Computed values

* Cu4As [I4/m, tetragonal], uniaxial strain ∥ [110]: +2.4%: WC theoretical band gap 0.00 eV
* MgAg2SiS4 [I-4, tetragonal]: r²SCAN theoretical band gap 2.26 eV
* CdHgZn2Se4 [P-42m, tetragonal], same cell size and shape as CdHgZn2S4: LDA theoretical band gap 0.61 eV
* MgCd2HgS4 [I-42m, tetragonal]: HSE theoretical band gap 2.18 eV
* AgPtNiZn [I-4m2]: HSE theoretical band gap 0.00 eV
* Sr2BaPbTe4 [P2/m, monoclinic]: GGA-PBEsol theoretical band gap 1.79 eV
* SnGe [C2/m]: r2SCAN+rVV10 theoretical band gap 0.00 eV
* Sr2SnO4 (strontium orthostannate) [Pbam, orthorhombic]: DD-RSH-CAM theoretical band gap 5.62 eV [measured: Sr2SnO4 (Cmce): optical gap 4.6 eV (roughly, at an unstated temperature, by optical absorption)]
* Tl2CdZnF6 [P4/mmm], at 4 GPa: HSE theoretical band gap 5.07 eV
* Ni2PdS4 [Cmmm, orthorhombic], at p = 3 GPa: PBEsol+DMFT theoretical band gap 0.00 eV
* Al2Sn2Se3S [Fmm2], -4.5% uniaxial strain along [010]: LAK theoretical band gap 0.00 eV
* 3C-BaOsO3, at p = 16 GPa: GGA-PBEsol theoretical band gap 0.00 eV [measured: BaOsO3 (Pm-3m) at ambient pressure: band gap 0 eV (a metal, no gap)]
* beta-silver aluminate: GW (G₀W₀@r2SCAN) theoretical band gap 2.54 eV [measured: band gap 2.83 eV]
* As2SeSCl2 [Pm, monoclinic]: DD-RSH-CAM theoretical band gap 1.83 eV
* NbInO2 [R-3m, rhombohedral], same cell size and shape as VInO2: r²SCAN theoretical band gap 0.00 eV
* Cs2LiIrCl6 [Fm-3m, cubic]: HSE12s theoretical band gap 3.32 eV
* In3Ga2N4As [R3m, rhombohedral], uniaxially strained by +2.25% along [0001], zero transverse strain: r2SCAN+SOC theoretical band gap 0.00 eV
* wurtzite indium antimonide, (0001) biaxial strain, ε = -1.5%: HSE theoretical band gap 0.40 eV [measured: unstrained InSb (zincblende, F-43m): band gap 0.18 eV (298 K)]
* Hf4Mo [R-3m, rhombohedral]: LAK theoretical band gap 0.00 eV
* AlB2P2As [Imm2], at 2.5 GPa: rSCAN theoretical band gap 0.46 eV
* KLuS2 (potassium lutetium sulfide) [P-3m1, trigonal]: CAM-B3LYP theoretical band gap 6.34 eV [measured: KLuS2 (R-3m): optical gap 4.03 eV (at room temperature, by photoluminescence excitation, on Eu-doped single-crystalline platelets)]
* LuSc3N4 [P4/mmm, tetragonal]: HSE (remark: doubtful) theoretical band gap 0.75 eV
* ordered In0.4Al0.6P [R-3m, rhombohedral]: HISS theoretical band gap 0.00 eV
* GaAl2BP4 [R3m, rhombohedral]: TASK theoretical band gap 1.60 eV